When Hf₅Al₂N₃ (space group R3̄m, rhombohedral) is calculated with DFT (PBEsol), the single-crystal elastic constant C33 is 297.9 GPa, the single-crystal elastic constant C44 is 138.4 GPa, the Voigt-Reuss-Hill Poisson ratio ν_VRH is 0.217, the longitudinal sound speed in the polycrystalline material is 5.553 km s⁻¹, the polycrystalline shear wave velocity is 3.339 km s⁻¹ and the Debye temperature (elastic) is 450.1 K.
When BaSnO₃ (space group R3̄m, rhombohedral) is calculated with DFT (r2SCAN), the single-crystal elastic constant C33 is 240.0 GPa, the single-crystal elastic constant C44 is 21.56 GPa, the Voigt-Reuss-Hill Poisson ratio ν_VRH is 0.328, the longitudinal sound speed in the polycrystalline material is 4.949 km s⁻¹, the polycrystalline shear wave velocity is 2.506 km s⁻¹ and the Debye temperature (elastic) is 335.9 K. Measurements on BaSnO3 (Pm-3m) find a Poisson's ratio of 0.22 (ceramic, 298 K, 95% dense, derived from measured E and G), a longitudinal speed of sound of 6373 m/s (ceramic, 95% dense, ultrasonic pulse-echo), a transverse speed of sound of 3.82 km/s (polycrystal, 95% dense, 295 K, ultrasonic pulse-echo) and a Debye temperature of 522 K (ceramic, from elastic constants, 95% dense, ultrasonic pulse-echo).
We ran DFT (r2SCAN) on Y₃ScO₆ (space group R3̄, rhombohedral) and found that its single-crystal elastic constant C33 is 207.8 GPa, its single-crystal elastic constant C44 is 65.48 GPa, its Voigt-Reuss-Hill Poisson ratio ν_VRH is 0.309, its longitudinal sound speed in the polycrystalline material is 7.193 km s⁻¹, its polycrystalline shear wave velocity is 3.780 km s⁻¹ and its Debye temperature (elastic) is 520.4 K.
When BaAgIn₆ (space group P4/mmm, tetragonal) is calculated with DFT (PBEsol), the single-crystal elastic constant C33 is 80.57 GPa, the single-crystal elastic constant C44 is 23.86 GPa, the Voigt-Reuss-Hill Poisson ratio ν_VRH is 0.306, the longitudinal sound speed in the polycrystalline material is 3.208 km s⁻¹, the polycrystalline shear wave velocity is 1.696 km s⁻¹ and the Debye temperature (elastic) is 188.3 K.
We ran DFT (r2SCAN) on Rb₂CdPbTe₄ (space group I4̄2m, tetragonal) (in the unit cell of Rb₂CdGeTe₄) and found that its single-crystal elastic constant C33 is 47.33 GPa, its single-crystal elastic constant C44 is 9.18 GPa, its Voigt-Reuss-Hill Poisson ratio ν_VRH is 0.276, its longitudinal sound speed in the polycrystalline material is 2.484 km s⁻¹, its polycrystalline shear wave velocity is 1.382 km s⁻¹ and its Debye temperature (elastic) is 138.4 K.
We ran DFT (PBEsol) on Pt₂Cu₂Al (space group R3̄m, rhombohedral) and found that its single-crystal elastic constant C33 is 327.6 GPa, its single-crystal elastic constant C44 is 48.90 GPa, its Voigt-Reuss-Hill Poisson ratio ν_VRH is 0.343, its longitudinal sound speed in the polycrystalline material is 4.657 km s⁻¹, its polycrystalline shear wave velocity is 2.278 km s⁻¹ and its Debye temperature (elastic) is 319.1 K.
We ran HSE12s on NiWP2 (space group P63/mmc) and found that its single-crystal elastic constant C33 is 357.2 GPa, its single-crystal elastic constant C44 is 154.1 GPa, its Voigt-Reuss-Hill Poisson ratio ν_VRH is 0.259, its longitudinal sound speed in the polycrystalline material is 6.290 km s⁻¹, its polycrystalline shear wave velocity is 3.590 km s⁻¹ and its Debye temperature (elastic) is 503.1 K.
We ran DFT (r2SCAN) on BaRu₂AsP (space group I4mm, tetragonal) and found that its single-crystal elastic constant C33 is 99.23 GPa, its single-crystal elastic constant C44 is 32.89 GPa, its Voigt-Reuss-Hill Poisson ratio ν_VRH is 0.279, its longitudinal sound speed in the polycrystalline material is 4.640 km s⁻¹, its polycrystalline shear wave velocity is 2.570 km s⁻¹ and its Debye temperature (elastic) is 310.5 K.